Simulation summary

ScPtP in #62 by r²SCAN => surface energy γ of the lowest-energy face in its most stable termination 0.98 J/m2, work function ϕ of the energetically favoured termination of the easiest-to-form crystal face 3.96 eV
GaZr6N4 in #63 by PBEsol => B_0 199 GPa
wurtz-stannite Cu2MgSiSe4, compare: mixture by PBEsol => PBEsol equilibrium volume 21.58 Å³ per atom, E_f (PBEsol) -0.517 eV/atom; vs measured: volume = 21.98 Å³/atom (293 K, diffraction)
TaV3C in Pnma by r²SCAN => calculated density 9.47 g/cc, energy relative to competing phases 41 meV atom⁻¹, cohesive energy per atom 6.29 eV/atom, total density of states (TDOS) at E_F 0.55 per eV per atom
Ca5Sn2As6 in Pbam by r²SCAN+rVV10 => V/N 25 Å³ per atom
TaVO5 in P4/n by r²SCAN => V/N 13 Å³ per atom; vs measured: TaVO5 (Pnma): volume = 16.19 Å³/atom (diffraction)
CaCd3Zn8Te12 in #1 by HSEsol => calculated E_g^SOC 1.71 eV, calculated density 5.52 g/cc, energy relative to competing phases 47 meV atom⁻¹
PdAl2 in #225 by r²SCAN (remark: with most of the surface rearranged) => crystal elongation from the Wulff construction 1, particle flatness (Wulff model) 1, mean surface energy of the equilibrium morphology 1.17 J/m2, formation energy at a particle size of 5 nm -0.474 eV/atom, sphericity (Wulff construction) 0.95, {100} Wulff area fraction 0.0 %
LaYO2(O2) in #11 by r²SCAN => shear elastic modulus 56 GPa, tensile modulus 142 GPa
Nb3Se3S in #176 by r²SCAN+rVV10 => calculated density 6.28 g/cc, energy relative to competing phases -16 meV atom⁻¹, cohesive energy per atom 5.59 eV/atom, total density of states (TDOS) at E_F 0.43 per eV per atom
BiAsSe3 in R3m, (0001) surface by r²SCAN+rVV10 => γ_surf 0.2 J/m2
ordered Ba0.5Sr0.5O in #123 by r²SCAN => calculated energy band gap 2.6 eV
Q-phase sodium niobate(210) slab by r²SCAN => γ_surf 0.9 J/m2
calcium metatantalate in #162 by HSE06 => calculated minimum direct energy gap 5.88 eV
TaBe3 in #166 by r²SCAN => V/N 10 Å³ per atom
BaPbO2 in C2/c by r²SCAN => electron DOS mass 0.73 mₑ, m*_DOS,h 1.21 mₑ, r²SCAN mean hole effective mass m_h* 0.93 mₑ, minimum CB to CB+1 separation ΔE_min around the CBM 1.26 eV, effective electron mass m_n* in the direction of lowest mass 0.41 mₑ, electron effective mass in the heaviest direction 1.46 mₑ
aluminum nitride, vanadium replacing aluminum by r²SCAN, against HSE06's band edges => donor ionization energy 2.97 eV, acceptor ionisation energy (E_A − E_V) 4.82 eV, distance of the deepest charge transition level from the closer band edge 2.63 eV, defect emission peak energy 2.22 eV, defect capture barrier E_b (classical) 1.64 eV
Hf4PdCu(103) slab in #123 by r²SCAN => workfunction 4.0 eV
ThAl2 in P63/mmc, (10-10) surface by r²SCAN+rVV10 => workfunction 3.3 eV
MgPdIn3 in I4mm by r²SCAN+rVV10 => calculated density 7.42 g/cc, energy relative to competing phases 85 meV atom⁻¹, cohesive energy per atom 3.11 eV/atom, total density of states (TDOS) at E_F 0.37 per eV per atom
bismuth tungstate in #12 by r²SCAN, averaged at 300 K, over all directions => direction-averaged hole mass 2.76 mₑ
Ag2CuPSe4 in #82, interstitial hydrogen by r²SCAN, against HSE06's band edges => donor ionization energy 0.39 eV, distance of the deepest charge transition level from the closer band edge 0.39 eV, acceptor ionisation energy (E_A − E_V) 0.88 eV, E_f(H_i⁺, E_F = E_VBM) 0.81 eV
CsBa2Co2F11 in #139 by r²SCAN+U => formation energy from the elements -3.1 eV/atom
TaFe2B2 in P4/mbm, (111) surface by r²SCAN (remark: on (111), with the saddle 0.56 eV below the gas) => r2SCAN E_act for surface dissociation of H2 (gas-phase initial state) 0 eV
ordered Ga0.5Al0.5Sb(11-26) slab in #160 by r²SCAN => γ_surf 0.7 J/m2
Nb2Fe3Co in #194 by r²SCAN => shear elastic modulus 80 GPa, tensile modulus 206 GPa
ThNi2(11-22) slab in #191, spin-restricted by PBEsol => workfunction 3.4 eV
Sr5Cu2O8 in #139 by r²SCAN+U => crystal elongation from the Wulff construction 1, particle flatness (Wulff model) 1.28, percentage area of the main crystallographic form in the equilibrium habit 54 %, mean surface energy of the equilibrium morphology 0.98 J/m2, formation energy at a particle size of 5 nm -2.188 eV/atom, sphericity (Wulff construction) 0.934
Ag7ZnAu8F32 in #97 by PBE0 => calculated density 6.82 g/cc, energy relative to competing phases 59 meV atom⁻¹
FePd4 in #123 by r²SCAN => calculated density 11.03 g/cc, energy relative to competing phases 14 meV atom⁻¹, cohesive energy per atom 4.35 eV/atom, total density of states (TDOS) at E_F 0.66 per eV per atom
CsAgZrTe3 in #11 by the study of doping limits (r²SCAN+rVV10, against HSE06's band edges) => n-type doping limit (E_CBM − E_F) -0.285 eV, p-type doping limit above the VBM -0.59 eV
RbAgHfTe3 in #11 by HSE06 => calculated energy band gap 0.8 eV